Simulation summary

- Zr₅S₄Se₆ [C2/m, no. 12]: r2SCAN+D3(BJ) direction-averaged hole mass m_h (harmonic mean) 0.417 m_0
- BaRhBiO₆ [P3̄1c, no. 163]: HSE06 magnetic moment 0.22 μB per atom
- W2Ru2Cu3Ni [Cmmm]: MACE-MPA-0 (machine-learned potential) energy per atom referenced to the Fmmm atomic arrangement -5.240 meV/atom
- Pb₂PtO₂F₂ [I4/mmm, no. 139]: PBEsol ΔE_f -1.29 eV atom⁻¹
- PdSiS [Pca21]: HSE06 theoretical minimum vertical band gap 1.379 eV, direction-averaged hole mass m_h (harmonic mean) 0.384 m_0
- Zn₂Sn₂BiAsSb₂ [P1, no. 1], uniaxial strain ε = -1.2% along [001]: PBEsol mean density of states in a window of roughly ±0.2 eV centred on E_F 0.041 states/eV per atom, elastic strain energy 0.888 meV/atom, uniaxial stress (tension positive) -0.748 GPa
- Ba₂Nb₅O₉ [P4/mmm, no. 123]: PBEsol mean density of states in a window of roughly ±0.4 eV centred on E_F 0.212 states/eV per atom
- Fe₃In₄ [C2/m, no. 12], at 16 GPa: PBEsol magnetic moment 0.00 μB per atom
- Ni8PdAu3 [P-6m2]: PET-OMat-S (machine-learned potential) elastic constant C11 179.6 GPa, elastic constant C12 268.3 GPa, elastic constant C13 67.86 GPa, elastic constant C33 354.9 GPa, elastic constant C44 5.90 GPa
- Ga₂SiSe [Pmm2, no. 25]: HSE06 (remark: doubtful: it includes the strain energy of another functional's geometry) energy per atom referenced to the I4̄2d atomic arrangement 7.574 meV/atom
- BaPt₂P [I4₁/amd, no. 141], +4.5% (110) biaxial strain: PBEsol volume 26.3 Å³ per atom
- TaMo₂Se₄Te₂ [P3m1, no. 156]: rev-vdW-DF2 volume 23.0 Å³ per atom
- MgNi₂O₅ [Cmcm, no. 63], FM state: HSE06 theoretical VBM–CBM gap 0.00 eV
- Sc2TiNbGe2 [P-4m2], +3% biaxial strain in the (001) plane: r2SCAN volume 19.6 Å³ per atom
- Co2Pt2NiAl5 [Amm2], +2.4% uniaxial strain along [010]: vdW-DF-cx mean density of states in a window of roughly ±0.2 eV centred on E_F 0.482 states/eV per atom, spin polarization P close to the Fermi level 5.23 %
- ZrTiSn₂Se₂ [P4mm, no. 99], at 1 GPa: r2SCAN mean density of states in a window of roughly ±0.2 eV centred on E_F 0.369 states/eV per atom
- 3R-Nb₂CS₂, uniaxial strain ε = -1.6% along [112̄0]: rev-vdW-DF2 mean density of states in a window of roughly ±0.2 eV centred on E_F 0.302 states/eV per atom, elastic strain energy 3.280 meV/atom, uniaxial stress (tension positive) -4.179 GPa
- VMnIrNi [Pmmm, no. 47]: PBEsol+DMFT highest long-lived on-site d-electron moment in the paramagnetic (PM) phase 1.435 μB, maximum equal-time d-shell moment 2.434 μB, quasi-particle mass in units of the bare band mass 2.496
- BaCdAsF [P4/nmm], +1.5% uniaxial strain along [001]: LDA theoretical minimum vertical band gap 1.031 eV
- CdPbF₆ [R3̄, no. 148], at 6 GPa: GW (G0W0@PBE) theoretical VBM–CBM gap 5.05 eV
- Rh3NiAl6 [Amm2]: CHGNet 0.3.0 (machine-learned potential) volume 13.7 Å³ per atom
- strontium metaniobate (SrNb₂O₆) [P3̄1m, no. 162], -1.6% (0001) biaxial strain: PBEsol (remark: doubtful: two programs disagree under PBEsol) direction-averaged hole mass m_h (harmonic mean) 3.746 m_0
- C5N4 [R3c]: HSE06+D3 lattice parameter a 8.991 Å, lattice constant c 11.59 Å, volumetric mass density 1.425 g/cm3, mean distance to the closest neighbouring atom 1.185 Å, minimum first-shell coordination distance d_min of N 1.147 Å, first-shell N bond distance (max.) 1.148 Å [lab value: a = 9.062, c = 11.625 Å]
- Co2Ni3Si10 [Immm], -1.2% biaxial strain in the (001) plane: MACE-MPA-0 (machine-learned potential) elastic strain energy 3.649 meV/atom, average in-plane normal stress (+ tensile, − compressive) -3.763 GPa